[rev-vdW-DF2] hexagonal titanium arsenide (TiAs) (P63/mmc): formation energy = -1.0 eV per atom
[DFT-r2SCAN] trigonal Ge2 K2 O7 Pb2 (P-3): magnetic moment = 0.0 μB per atom
[r²SCAN+rVV10] rhombohedral Bi2 I1 In1 Se4 (R3m): density = 6.45 g/cm³, cohesive energy = 3.01 eV/atom
[DFT-r2SCAN] tetragonal Ca2 Sb1 (I4/mmm): volume = 32 Å³ per atom; vs expt.: Ca2 Sb1 (I4mm): volume = 30.04 Å³/atom (diffraction)
[the Bethe-Salpeter equation (on r²SCAN's bands)] hexagonal Ba1 Ge3 O9 Sn1 (P-6c2): total oscillator strength of the first bright exciton = 0.23 per nm³, height of the lowest singlet exciton above the lowest triplet = 160.8 meV, best-polarised oscillator strength of the first bright exciton = 0.7 per nm³, binding energy of the lowest singlet exciton by the Bethe-Salpeter equation = 0.632 eV, height of the first bright exciton above the lowest singlet = 118 meV, separation of the lowest singlet from the first that isn't dark = 118 meV
[DFT-r2SCAN] rhombohedral Hf1 N2 Sm1 (R-3m): density = 10.99 g/cm³, energy above competing phases = -33 meV/atom, states at Fermi level = 0.23 per eV per atom
[DFT-HSE06] monoclinic Cl1 Rh1 Te1 (C2/m): computed band gap = 1.8 eV; vs expt.: band gap = 0.7 eV (295 K, transmission EELS excitation onset)
[r²SCAN+rVV10] orthorhombic O4 Sn1 Zr1 (Pmmm): magnetic moment = 0.0 μB per atom
[RPBE] monoclinic silver tellurite (Ag2TeO3) (P21/c), compare: mixture: band gap in RPBE = 2.19 eV
[DFT-r2SCAN] rhombohedral Be11 Pd2 (R3m): formation energy = -0.3 eV per atom
[r²SCAN+rVV10] monoclinic K1 Na1 Ni1 P1 (P21/m): volume = 27 Å³ per atom
[DFT-r2SCAN] rocksaline MgWN2: electron effective mass = 0.52 electron masses
[r²SCAN+rVV10] tetragonal In4 Sn1 (I4/m): mean absorption of a small sphere in water from 700 to 1350 nm = 1.1 μm² per μm³, mean absorption of a small sphere in water from 400 to 700 nm = 3.8 μm² per μm³
[DFT-r2SCAN] Hf4Al3 (P6/mmm): mean linear thermal expansion at 300 K in the full quasi-harmonic approximation by r2SCAN = 8.0 10⁻⁶/K, share of the other modes' expansion at 300 K that stiffening modes cancel, by r2SCAN = 0.0 %
[DFT-r2SCAN] trigonal phosphorus oxynitride (PON) (P32): density = 3.02 g/cm³, energy above competing phases = 27 meV/atom, cohesive energy = 4.93 eV/atom
[G₀W₀@r²SCAN (with r²SCAN's spin-orbit coupling added)] monoclinic Ba1 Hg2 O2 (C2/m): computed least direct gap by G0W0 with spin-orbit coupling = 3.08 eV, computed excess of the least direct gap over the band gap by G0W0 with spin-orbit coupling = 0.00 eV